DFT results

Experiment gives Mo2SrBaO8 (alloy, I41/a) a band gap of 4.71 eV (nanostructure, UV-visible absorption). We ran HSE06 hybrid DFT on Mo2SrBaO8 [Pm, #6] (-1.6% biaxial strain in the (100) plane) and found that its theoretical band gap is 5.70 eV.

We ran r2SCAN meta-GGA on dipotassium ditelluride [Pbam, #55] (-2.4% biaxial strain in the (001) plane) and found that its min. optical phonon freq. at Γ (imag. as negative) is 26.96 1/cm, its average electronic part of the relative permittivity is 6.673 and its directionally averaged long-wavelength refractive index is 2.583.